Computed values

Mn2PtNi9 (P-3m1) | DFT (r2SCAN) | density of states N(E) averaged over approximately EF ± 0.4 eV 0.799 states/eV per atom | spin polarisation of the electronic states near the Fermi level -56.07 % | highest spin moment of any atom 3.728 Bohr magnetons
RbBiS2 (R3m) | SCAN | formation energy per atom -0.85 eV atom⁻¹
Sr2Sc2O5 (C2/m), at 5 GPa | DFT (PBEsol) (remark: without LO-TO splitting) | highest Γ-point phonon frequency 590 cm^-1
Ba2Ag2SO3 (Fmmm) | MACE-MPA-0 (machine-learned potential) | incompressibility 67 GPa
SbRuO3 (R3c) | DFT (PBEsol) | θD from elastic constants 425.4 K
Cs3KRb2Au3I3 (Cm) | r2SCAN+D3(BJ) | theoretical smallest valence-to-conduction band gap at the same k-point 3.385 eV
Ti3ZnC (P63/mmc) | DFT (PBEsol) | formation energy per atom -0.46 eV atom⁻¹
InAl4NAs4 (Imm2) | hybrid DFT (HSE06) | volume per atom 20.5 Å3/atom
CaMg2Sb2 (P-3m1), under uniaxial strain of +1% in the [11-20] direction | BLYP | volume per atom 30.2 Å3/atom [experimental value: unstrained CaMg2Sb2 (P-3m1): volume = 28.51 Å³/atom (diffraction)]
3R-WS2, under uniaxial strain of +3.6% in the [11-20] direction | rev-vdW-DF2 | lattice parameter a 3.183 Å | cell length c 18.38 Å | calculated density 7.499 g/cm³ | average nearest-neighbor distance ⟨dNN⟩ 2.407 Å | minimum first-shell distance around W 2.407 Å | distance from W to its farthest first-shell neighbor 2.437 Å [experimental value: unstrained WS2 (3R, R3m): a = 3.149, c = 18.434 Å, density = 7.73 g/cm³]
Al5Sb3As2 (Cm) | MACE-MPA-0 (machine-learned potential) | θD from elastic constants 290.7 K
Cu2CrS4 (P-42m), +2% biaxial strain parallel to (001), zero out-of-plane strain | rVV10 | energy relative to the unstrained structure 6.012 meV/atom | average in-plane stress (tensile positive) 2.247 GPa
HfNiP (P6_3/mmc) | DFT (PBEsol) | ρ(300 K) 35.9 uOhm cm
CdMgSSe (P-4m2) | AM05 | formation energy per atom -0.93 eV atom⁻¹
PdSnF6 (R-3), (0001) biaxial strain, ε = +1.5% | PBEsol+DMFT | maximum dynamically screened moment of a d shell in the paramagnetic state 1.847 Bohr magnetons | maximum instantaneous local moment of a d shell 1.886 Bohr magnetons
SrSb2SnO6 (R3), under uniaxial strain of +3% in the [0001] direction | DFT (PBEsol) | static εr 8.7